Calculated properties

Compound, Symmetry, System, Functional, Remark, Calculated bandgap [eV], experimental value
LaZn2GaGe(010) surface, "Imm2, no. 44", film thickness 4.3 Å, HSE06, -, 0.00, -
wurtzite-derived CdGeN2(010) surface, -, film thickness 10.3 Å, HSE06, -, 2.15, -
Ti3Nb3Ge2Si, P-62m, -, LDA, -, 0.00, -
Ir3CuZn4(100) surface, "I4/mmm, no. 139", film thickness 10.5 Å, r²SCAN, -, 0.00, -
Sc4CS3, "I4/mmm, no. 139", -, HSE06, -, 0.00, -
Li2O, "Fm-3m, no. 225", -, HSE06, -, 6.66, band gap 8.0 eV
ordered Al0.5In0.25Ga0.25P0.75Sb0.25, "Amm2, no. 38", -, HSE06, -, 1.32, -
Mn2TiSe4(010) surface, "Cm, no. 8", film thickness 5.2 Å, HISS, "doubtful: the cells may be in different spin or electronic states, so their differences needn't come from the stated change", 0.92, -
Y2NiZnO6(11-20) surface, "R-3, no. 148", film thickness 5.4 Å, HSE06, -, 2.00, -
ZrTiCoPd, P4mm, -, LDA, -, 0.00, -
ScAgZnAl, "F-43m, no. 216", -, GGA-PBEsol, -, 0.00, -
Au4AgGa, P2/m, -, HSE06, -, 0.00, -
ZnO, I4/m, -, HSE06, -, 2.77, ZnO (P63mc): band gap 3.3 eV (298 K)
MoCo3Si3Ge, "P1, no. 1", -, r²SCAN, -, 0.00, -
NaRhSe2(11-20) surface, "R-3m, no. 166", film thickness 7.6 Å, LDA, doubtful: the gap is so narrow that the bands may be crossed or inverted, 0.11, -
Zr2GaN, R3m, "(11-20) surface, 4.8 Å film", HSE06, -, 0.00, -